1. LaHgPO [P4/nmm]: PBEsol (remark: without LO-TO splitting) highest zone-center phonon 401 cm-1
2. ordered ZnSe₀.₈Te₀.₂ [I4̄m2], (100) in-plane biaxial strain of +2%: r2SCAN+D4 energy relative to the unstrained cell 6.966 meV/atom, mean in-plane stress, positive in tension 2.328 GPa
3. Ca3Y2ScPt6 [C2]: LDA (remark: doubtful: it includes the strain energy of another functional's geometry) formation energy -1.0 eV/atom
4. Ir5Ni [P4/mmm]: r²SCAN density of states within about 0.4 eV of the Fermi level 1.006 states/eV per atom, highest zone-centre vibration of the computed cell 253.0 cm⁻¹
5. MgAgF₄ [I4/mcm]: HSE06 density of states within about 0.4 eV of the Fermi level 0.386 states/eV per atom
6. ordered Cs₀.₆Li₀.₄I [Imm2]: r²SCAN (remark: without LO-TO splitting) highest zone-center phonon 315 cm-1
7. TiAuZnAl [Pmmm]: r²SCAN (remark: without LO-TO splitting) highest zone-center phonon 337 cm-1
8. InAl₅P₄As₂ [P3m1], lattice parameters set to InAl₅P₄Sb₂ values: PBEsol lowest optical phonon at the zone centre (negative if imaginary) 40.90 cm⁻¹
9. In3Al2Sb5 [I-4m2]: r²SCAN volume 33 Å³/atom
10. LuMn2O6 [P-31m]: r²SCAN transverse speed of sound in a polycrystal 3.499 km/s, elastic Debye temperature 526.9 K
11. SnNb2O6 [C2/c]: optB86b-vdW calculated band gap 1.8 eV [experiment: band gap 2.4 eV]
12. CaGa₃Al₄ [P4/mmm]: LDA density of states within about 0.2 eV of the Fermi level 0.298 states/eV per atom